DFT results

When C5H8Se3 (C2/c) is calculated with HSE06+D3, the electron effective mass is 2.05 electron masses.
We ran r²SCAN on CsIrF6 (R-3m) and found that its magnetic moment is 0.2 μB per atom.
We ran r²SCAN on Cd3SSe2 (P3m1) and found that its hole mass (harmonic mean over directions) is 0.334 m_e.
When Ni5S (C2/m) is calculated with HSE06 (remark: doubtful: a missing or small moment may come from starting with too little spin, or none; without LO-TO splitting), the highest zone-center phonon is 450 cm⁻¹.
When Fr2PdH4 (I4/mmm) is calculated with PBEsol, the elastic constant C33 is 25.58 GPa, the elastic constant C44 is 5.49 GPa, the Poisson's ratio (Hill average) is 0.332, the longitudinal speed of sound in a polycrystal is 1.883 km/s, the transverse speed of sound in a polycrystal is 0.945 km/s and the elastic Debye temperature is 108.3 K.
We ran HSE06 on SbNO (Cc) and found that its mean distance from the Sb site to its 4 nearest neighbours is 1.928 Å.
When BaYCu2Si2 (P-3m1) is calculated with PBEsol, the formation energy is -0.5 eV per atom.
When Ag3AsSe3 (R3c) is calculated with MACE-MPA-0 (machine-learned potential), the volume is 25 Å³ per atom. Experiment gives it a volume of 23.06 Å³/atom (diffraction).
We ran PBEsol on wurtzite-derived Mg2PN3 (+1.2% uniaxial deformation along [010]) and found that its energy relative to the unstrained cell is 0.950 meV/atom and its uniaxial stress, positive in tension is 2.443 GPa.
We ran r²SCAN on MnIrP (P-62m) and found that its transverse speed of sound in a polycrystal is 1.953 km/s and its elastic Debye temperature is 274.5 K.
We ran TASK on BaAl2Ga2O7 (P63/m) (at 4.5 GPa) and found that its electron effective mass is 0.42 electron masses.
We ran r²SCAN on HfV2N2 (Immm) (in the HfTi2N2 lattice) and found that its bulk modulus is 163 GPa.
We ran HSE06+BSE on ordered Sr0.5Ca0.5SO4 (R-3) (-1.6% uniaxial deformation along [0001]) and found that its binding energy of the lowest direct exciton is 1.143 eV and its refractive index at 589 nm with excitons is 1.711.
We ran MACE-MPA-0 (machine-learned potential) on B5PAs3Sb (R3m) ((10-10)-plane biaxial strain: +3%, cell clamped out of plane) and found that its energy relative to the unstrained cell is 27.14 meV/atom and its mean in-plane stress, positive in tension is 9.124 GPa.
We ran PBEsol on Na3NO3Se (R3c) (in the Ag3NO3Se lattice) and found that its elastic constant C33 is 81.52 GPa, its elastic constant C44 is 26.52 GPa, its Poisson's ratio (Hill average) is 0.318, its longitudinal speed of sound in a polycrystal is 4.239 km/s, its transverse speed of sound in a polycrystal is 2.190 km/s and its elastic Debye temperature is 298.2 K.
When AuTlI4 (C2/m) is calculated with HSE06, the volume is 46 Å³ per atom.
We ran r²SCAN on ordered HgSe0.25S0.25Te0.5 (I-4) and found that its volume is 32 Å³ per atom.
When TaTi5Fe2 (P-4m2) is calculated with r²SCAN-L, the theoretical band gap is 0.0 eV.
We ran r²SCAN on ZnFeCr3AlSe8 (R3m) (remark: not the ground state) and found that its density of states within about 0.4 eV of the Fermi level is 0.212 states/eV per atom, its spin polarisation near the Fermi level is -83.53 % and its largest spin moment on one atom is 3.383 μB.
When Cd6S4SeTe (Cm) is calculated with Stillinger-Weber (force field), the bulk modulus is 56 GPa.
When ordered Hf0.8Ti0.2S0.2Se1.8 (P3m1) is calculated with r²SCAN+rVV10, the elastic constant C33 is 37.56 GPa, the elastic constant C44 is 11.45 GPa and the Poisson's ratio (Hill average) is 0.215.
When Au2SnBi (P3m1) is calculated with r²SCAN+D3(BJ) (remark: doubtful: it includes the strain energy of another functional's geometry), the formation energy is -0.1 eV per atom.
We ran PBEsol on CrGa (I41/amd) (remark: not the ground state) and found that its density of states within about 0.2 eV of the Fermi level is 1.277 states/eV per atom, its spin polarisation near the Fermi level is 43.40 % and its largest spin moment on one atom is 1.986 μB.
When L12 Fe3Ga (Pm-3m) (↑↑↓ spin order) is calculated with r²SCAN (remark: doubtful), the energy relative to the parallel start is 347.6 meV per Fe atom.
We ran LDA on Ba3RuO6 (C2/m) (remark: doubtful: the smearing may have much effect on the result) and found that its magnetic moment is 0.2 μB per atom.
We ran LDA on MoAu2 (P6/mmm) and found that its density of states within about 0.2 eV of the Fermi level is 1.185 states/eV per atom, its mean Fermi velocity is 2.797 10⁵ m/s and its largest spin moment on one atom is 0.000 μB.
When Tm5Ni2Tl2 (Pbam) is calculated with PBE, the volume is 23 Å³ per atom.
When Hf3ZrBi2As2 (P3m1) is calculated with PBEsol, the elastic constant C33 is 175.8 GPa, the elastic constant C44 is 106.0 GPa, the Poisson's ratio (Hill average) is 0.281, the longitudinal speed of sound in a polycrystal is 4.115 km/s, the transverse speed of sound in a polycrystal is 2.270 km/s and the elastic Debye temperature is 268.8 K.
We ran PET-OMAD-S (machine-learned potential) on Ga4In3N7 (R3m) and found that its bulk modulus is 152 GPa.
When NiAgCo3 (Cm) is calculated with EAM (force field), the volume is 13 Å³ per atom.
We ran SevenNet-l3i5 (machine-learned potential) on Ta2MnPt9 (P4/mmm) (in the Zr2MnPt9 lattice) and found that its elastic constant C44 is 45.46 GPa, its Poisson's ratio (Hill average) is 0.385, its longitudinal speed of sound in a polycrystal is 3.796 km/s, its transverse speed of sound in a polycrystal is 1.641 km/s and its elastic Debye temperature is 217.6 K.
We ran HSE06 on ScGaBr6 (Fm-3m) and found that its theoretical band gap is 1.6 eV.